We ran r2SCAN+SOC on NbV2C [Cmcm] and found that its average volume per atom is 11.8 Å3/atom.
We ran DFT (PBEsol) on CsKTe [P4/nmm] and found that its average volume per atom is 45.2 Å3/atom.
When ZrSnS4 [P-3m1] (2/2 superlattice) is calculated with r2SCAN+D3(BJ), the average volume per atom is 22.8 Å3/atom.
When YInSc2Te2 [P4mm] is calculated with HISS+SOC, the average volume per atom is 26.5 Å3/atom.
When B19 TiAu [Pmma] (biaxially strained by -2% in the (100) plane) is calculated with r2SCAN meta-GGA, the average volume per atom is 16.4 Å3/atom. As measured, unstrained TiAu (Pm-3m) has a volume of 17.23 Å³/atom (diffraction).
We ran r2SCAN meta-GGA on Mo4AlSiN2 [P-6m2] and found that its average volume per atom is 12.5 Å3/atom.
We ran r2SCAN+rVV10 on HgSnSe [Cmme] (biaxially strained by -2% in the (001) plane) and found that its average volume per atom is 25.6 Å3/atom.
When In4Al2N3Sb3 [P3m1] is calculated with MACE-MPA-0 (machine-learned potential), the average volume per atom is 22.9 Å3/atom.
When Be6S5O [P31m] is calculated with r2SCAN meta-GGA, the average volume per atom is 12.9 Å3/atom.
We ran DFT-LDA on InAl4N5 [R3m] and found that its average volume per atom is 11.1 Å3/atom.
When B2 FeSi (biaxially strained by -1% in the (111) plane) is calculated with rev-vdW-DF2, the average volume per atom is 10.3 Å3/atom.
When Be3MgTe4 [P-43m] is calculated with PET-OMAD-S (machine-learned potential), the average volume per atom is 24.8 Å3/atom.
When BAlAs2 [Pmm2] is calculated with DFT-LDA, the average volume per atom is 17.5 Å3/atom.
We ran PET-OMat-S (machine-learned potential) on Ti2VSi3 [Amm2] (biaxially strained by -1.6% in the (100) plane) and found that its average volume per atom is 13.9 Å3/atom.
We ran r2SCAN meta-GGA on YScSbAsO8 [I-4m2] and found that its average volume per atom is 13.0 Å3/atom.
When A15 V3Ir (biaxially strained by +1.2% in the (111) plane) is calculated with PET-OMAD-S (machine-learned potential), the average volume per atom is 13.4 Å3/atom. In the lab, unstrained V3Ir (Pm-3n) shows a volume of 13.70 Å³/atom (diffraction).
We ran r2SCAN+D4 on GaSb-I and found that its average volume per atom is 28.5 Å3/atom.
When AgAuCuSbSe4 [I-4] is calculated with HSE06 hybrid DFT, the average volume per atom is 25.9 Å3/atom.
When ZrNi6Al [P4/mmm] (at 4 GPa) is calculated with r2SCAN meta-GGA, the average volume per atom is 11.6 Å3/atom.
When Sc2ZrIn [P4/mmm] is calculated with optB88-vdW, the average volume per atom is 22.9 Å3/atom.
We ran PET-OMat-S (machine-learned potential) on FeIr5 [Cmmm] (-1.2% uniaxial strain along [100]) and found that its average volume per atom is 14.0 Å3/atom.
We ran r2SCAN meta-GGA on SnZrICl5 [P1] (remark: doubtful: this method may have relaxed the cell to another structure than the given one) and found that its average volume per atom is 31.5 Å3/atom.
When GaAl3P3Sb [Cm] is calculated with HISS, the average volume per atom is 22.2 Å3/atom.
When MoPt2Cu [Pmmm] is calculated with HSE06 hybrid DFT, the average volume per atom is 14.3 Å3/atom.
When Be4Se3S [Amm2] is calculated with r2SCAN+D3(BJ), the average volume per atom is 17.0 Å3/atom.
We ran vdW-DF3-opt2 on SrZnO2 [P3121] and found that its average volume per atom is 15.2 Å3/atom. In experiments on SrZnO2 (Pnma), the volume is 13.90 Å³/atom (diffraction).
We ran r2SCAN meta-GGA on Sr2Ag2PAs [P-6m2] and found that its average volume per atom is 24.1 Å3/atom.
When NbRhCoNi3 [R3m] is calculated with PET-OMat-S (machine-learned potential) (remark: not the ground state), the average volume per atom is 12.3 Å3/atom.
When Cd4SSeTe2 [R3m] (biaxially strained by +0.5% in the (0001) plane) is calculated with DFT (PBEsol), the average volume per atom is 30.3 Å3/atom.
We ran r2SCAN+D3(BJ) on YZrCu [P4/nmm] and found that its average volume per atom is 22.2 Å3/atom.
We ran DFT (PBEsol) on La3SnO [Pm-3m] (biaxially strained by -1.6% in the (001) plane) and found that its average volume per atom is 24.3 Å3/atom.
When In4GaN2Sb3 [R3m] is calculated with DFT (PBEsol), the average volume per atom is 24.8 Å3/atom.